First-principles data

compound & space group & system & theory & remark & result & lab value \\
\hline
SnBiSbTe$_{4}$ & - & 2D form, -1% in-plane biaxial strain & HSE06@PBE & - & calculated band gap 0.89 eV & - \\
MgGeN$_{2}$ & P3m1 & +1.6% axial strain in the [0001] direction & PBE+D3 & - & calculated band gap 0.16 eV & MgGeN2 (Pna21): band gap 4.28 eV (film, optical transmittance) \\
Ba$_{2}$ZrPbO$_{6}$ & P4/mmm & +1.5% axial strain in the [001] direction & PET-OMAD-S+D3(BJ) (machine-learned potential) & - & atomic volume 15.0 Å³/atom & - \\
Pt$_{3}$Zn$_{3}$As$_{2}$ & Pmm2 & - & rSCAN & - & density of states N(E) averaged over approximately E$_{F}$ ± 0.2 eV 0.406 states/eV per atom & - \\
Na5LiF6 & P-3m1 & - & PW91 & - & atomic volume 12.3 Å³/atom & - \\
ordered SnS$_{1.5}$Se$_{0.5}$ & Imm2 & (001) biaxial strain, ε = +0.75% & HSE06@PBE & - & calculated lowest direct band-gap energy E$_{dir}$ 1.518 eV & - \\
Na$_{4}$Au$_{3}$ & Cmmm & (001) plane strained biaxially by +1%, remaining dimensions unchanged & DFT (PBEsol) & - & ⟨d$_{NN}$⟩ 2.836 Å; minimum distance from Au to its nearest neighbors 2.836 Å; longest Au bond length in the first coordination shell 3.085 Å & - \\
Sr2ZrTiO6 & Fm-3m & -3% uniaxial strain along [001] & r2SCAN meta-GGA & - & E$_{strain}$ 12.84 meV per atom; axial stress under uniaxial loading (tensile positive) -10.71 GPa & - \\
sinoite (Si$_{2}$N$_{2}$O) & - & (100) biaxial strain, ε = -1% & DFT (PBEsol) & - & lowest optical phonon frequency at Γ (imaginary shown as negative) 191.0 1/cm; average electronic part of the relative permittivity 3.407; n$_{∞}$ (orientational average) 1.846 & unstrained Si2N2O (Cmc21): refractive index 1.855 (at 589 nm, middle principal value) \\
SnReS2Te2 & P-6m2 & - & PBE+D3(BJ) & - & density 7.568 g cm⁻³; ⟨d$_{NN}$⟩ 2.666 Å; unit cell dimension a 3.599 Å; c 12.21 Å; average of the 6 shortest interatomic distances from the Sn site 2.641 Å & - \\
GaB3N3As & Pmm2 & - & revPBE+D3(BJ) & - & calculated band gap 0.97 eV & - \\
ordered Ga$_{0.5}$Al$_{0.5}$N & P3m1 & (0001) biaxial strain, ε = -2.4% & PET-OMAD-S (machine-learned potential) & - & atomic volume 10.5 Å³/atom & - \\
ordered W$_{0.5}$Mo$_{0.5}$Se$_{2}$ & - & 2D form & HSE06 hybrid DFT & - & calculated lowest direct band-gap energy E$_{dir}$ 2.092 eV & - \\
TaS2 & - & sheet & BLYP & - & density of states N(E) averaged over approximately E$_{F}$ ± 0.2 eV 0.806 states/eV per atom & - \\
Mg$_{2}$PI & P3m1 & - & DFT (PBE) & without LO-TO splitting & highest optical phonon frequency at Γ 307 1/cm & - \\
AgF & Pm-3m & +2% biaxial strain in the (001) plane, other dimensions held & SCAN & - & E$_{strain}$ 4.922 meV per atom; ⟨σ$_{∥}$⟩ (tension positive) 4.088 GPa & - \\
marcasite FeS$_{2}$ & Pnnm & +1.6% axial strain in the [001] direction & PBE0 & - & calculated lowest direct band-gap energy E$_{dir}$ 3.356 eV & - \\
Cd3S2Se & P-3m1 & +0.5% biaxial strain in the (10-10) plane & PET-OMat-S (machine-learned potential) & - & atomic volume 21.9 Å³/atom & - \\
CaFe$_{2}$PAs & I4mm & - & TPSS & - & density of states N(E) averaged over approximately E$_{F}$ ± 0.2 eV 0.441 states/eV per atom & - \\
Cd$_{3}$B$_{2}$Pb$_{3}$C$_{2}$ & P$\bar{6}$m2 & at p = 8 GPa & SCAN & - & calculated band gap 0.00 eV & - \\
Pb$_{3}$SSe$_{2}$ & C2/m & - & r2SCAN meta-GGA & - & formation energy per atom -0.68 eV per atom & - \\
BaSnTe$_{2}$ & R$\bar{3}$m & with the lattice vectors of BaHgTe$_{2}$ & HSE06@PBE & - & calculated lowest direct band-gap energy E$_{dir}$ 1.582 eV & - \\
ordered Ba$_{0.5}$Sr$_{0.5}$ZrO$_{3}$ & P4/mmm & - & PET-OMat-S (machine-learned potential) & - & C$_{44}$ 76.62 GPa; ν$_{VRH}$ 0.251; longitudinal sound speed in the polycrystalline material 6.904 km s⁻¹; polycrystalline shear wave velocity 3.980 km s⁻¹; θ$_{D}$ from elastic constants 535.1 K & - \\
CdHf$_{5}$ & P$\bar{6}$2m & - & DFT-LDA & doubtful: it includes the strain energy of another functional's geometry & formation energy per atom 0.04 eV per atom & - \\
InNbO2Te2 & P21 & -1% uniaxial strain along [001] & DFT (PBEsol) & - & atomic volume 20.4 Å³/atom & - \\
PtPdSi$_{2}$ & P2$_{1}$/m & (010) biaxial strain, ε = -3% & rev-vdW-DF2 & - & density of states N(E) averaged over approximately E$_{F}$ ± 0.2 eV 0.208 states/eV per atom & - \\
Pb$_{2}$SiN$_{2}$Cl$_{2}$ & C2/m & - & HSE06@PBE & - & calculated lowest direct band-gap energy E$_{dir}$ 3.097 eV & - \\
MgAl$_{2}$O$_{4}$ & R3m & - & DFT (PBEsol) & - & density 3.570 g cm⁻³; ⟨d$_{NN}$⟩ 1.868 Å; unit cell dimension a 5.704 Å; c 14.09 Å; shortest distance between aluminum and a neighbouring atom 1.823 Å & MgAl2O4 (spinel, Fd-3m): density 3.58 g/cm³ \\
LuAgPF & R3m & - & PET-MAD-S 1.6+D3(BJ) (machine-learned potential) & - & atomic volume 16.2 Å³/atom & - \\
TaWMo$_{2}$S$_{8}$ & Pmm2 & - & GFN1-xTB (tight binding) & - & atomic volume 17.2 Å³/atom & - \\
ordered Ga$_{0.75}$Al$_{0.25}$P & R3m & (0001) biaxial strain, ε = -1.2% & revTPSS & - & m$_{e}$* 0.38 m₀ & - \\
Cs3RbCl4 & Cmmm & +1% uniaxial strain along [010] & DFT (PBE) & - & calculated lowest direct band-gap energy E$_{dir}$ 4.926 eV & - \\